DFT results

According to DFT-PBEsol, rhombohedral ordered W0.5Mo0.5B2 (R-3m) ((10-10) plane strained biaxially by -1.5%) has a volume of 9 A^3/atom.
Experiment gives unstrained Na2O2Pt (Immm) a volume of 13.71 Å³/atom (diffraction). At the DFT-r2SCAN level, orthorhombic Na2O2Pt (Immm) (ε_[001] = +1%, uniaxial) shows a volume of 14 A^3/atom.
At the DFT-r2SCAN level, tetragonal BaCs2O12V4 (P4/mmm) shows a volume of 20 A^3/atom.
At the DFT-PBEsol level, tetragonal Al2CoIr (I4/mmm) shows a volume of 13 A^3/atom.
According to GFN1-xTB (tight binding), In4PAs2Sb (Amm2) has a volume of 29 A^3/atom.
In experiments on Pt (Fm-3m), the volume is 15.08 Å³/atom (diffraction). At the SCAN level, platinum (Pt) shows a volume of 15 A^3/atom.
Experiment gives unstrained Sr2RuO4 (I4/mmm) a volume of 13.60 Å³/atom (diffraction). According to DFT-PBE, layered perovskite Sr2RuO4 (I4/mmm) (-0.8% biaxial strain in the (001) plane) has a volume of 14 A^3/atom.
At the DFT-r2SCAN level, AlSc4N5 (R-3m) (+1% biaxial strain in the (0001) plane) shows a volume of 11 A^3/atom.
At the DFT-PBE level, monoclinic GeRu2Si7W2 (Pm) shows a volume of 14 A^3/atom.
According to CHGNet 0.3.0 (machine-learned potential), hexagonal CoLi8O6 (P63cm) (ε_[0001] = -1%, uniaxial) has a volume of 10 A^3/atom.
According to rev-vdW-DF2, tetragonal CO2Ti2 (I4/mmm) has a volume of 13 A^3/atom.
Experimentally, ZnS (F-43m) has a volume of 20.51 Å³/atom (diffraction). At the DFT (LDA) level, zinc-blende ZnS shows a volume of 19 A^3/atom.
At the MACE-MPA-0 (machine-learned potential) level, trigonal CuO2Zn (P3m1) shows a volume of 12 A^3/atom.
As measured, unstrained CrN (Fm-3m) has a volume of 8.92 Å³/atom (diffraction). According to SevenNet-l3i5 (machine-learned potential), CrN (I4/mmm) (-1.6% uniaxial strain along [110]) has a volume of 9 A^3/atom.
According to DFT-PBE, In6PAs2Sb3 (P3m1) has a volume of 32 A^3/atom.
At the SevenNet-0 (machine-learned potential) level, orthorhombic Mg5O6Zn (Cmmm) (external pressure of 5 GPa) shows a volume of 9 A^3/atom.
Measurements on unstrained Sn (I41/amd) find a volume of 27.06 Å³/atom (298 K, diffraction). At the DFT-PBEsol level, Sn (Fm-3m) (+2.4% uniaxial strain along [111]) (remark: doubtful: the k-mesh, or the interpolation on it, may be too coarse) shows a volume of 27 A^3/atom.
According to DFT-PBE, ScAlN2 (R-3m) has a volume of 10 A^3/atom.
Experimentally, unstrained LiNbO3 (R3c) has a volume of 10.62 Å³/atom (300 K, diffraction). At the PET-OMat-S (machine-learned potential) level, ferroelectric lithium metaniobate (R3c) ((10-10) plane strained biaxially by -0.5%) shows a volume of 11 A^3/atom.
At the PET-MAD-S 1.6+D3(BJ) (machine-learned potential) level, hexagonal CsMgCl3 (P63/mmc) shows a volume of 28 A^3/atom.
In the lab, O4PV (Cmcm) shows a volume of 10.65 Å³/atom (diffraction). According to DFT-r2SCAN, orthorhombic O4PV (Cmcm) (FM) has a volume of 11 A^3/atom.
At the DFT-PBE level, ZnNi2O4 (Fd-3m) (spins ferromagnetic) shows a volume of 10 A^3/atom.
As measured, unstrained La2Si2O7 (P-1) has a volume of 13.17 Å³/atom (diffraction). At the DFT-PBEsol level, La2Si2O7 (P21/m) (+1% biaxial strain in the (001) plane) shows a volume of 15 A^3/atom.
At the DFT (LDA) level, trigonal Au2O4SnSr (P-3m1) ((10-10) plane strained biaxially by +3.6%) shows a volume of 17 A^3/atom.
According to PBE+D3(BJ), trigonal In4S2SeTe (P3m1) ((0001) plane strained biaxially by +1%) has a volume of 30 A^3/atom.
According to SevenNet-l3i5 (machine-learned potential), Cu2InGaO4 (P-3m1) has a volume of 13 A^3/atom.
At the DFT-PBEsol level, sigma-AlTa2 (ε_[110] = +1%, uniaxial) shows a volume of 17 A^3/atom.
In experiments on Bi (R-3m) at ambient pressure, the volume is 35.38 Å³/atom (diffraction). At the DFT-r2SCAN level, Bi (P4/nmm) (at 1.5 GPa) (remark: doubtful) shows a volume of 34 A^3/atom.
According to DFT-PBEsol, monoclinic Al4IrPt3 (Pm) has a volume of 15 A^3/atom.
When unstrained C (Fd-3m) is measured, the volume is 5.67 Å³/atom (diffraction). According to DFT-PBEsol, C (Fd-3m) (+4.5% uniaxial strain along [001]) has a volume of 6 A^3/atom.
According to DFT-PBEsol, triclinic B2IrMnP2 (P1) has a volume of 11 A^3/atom.
At the DFT-r2SCAN level, orthorhombic Cu2RuTi3 (Pmmn) shows a volume of 14 A^3/atom.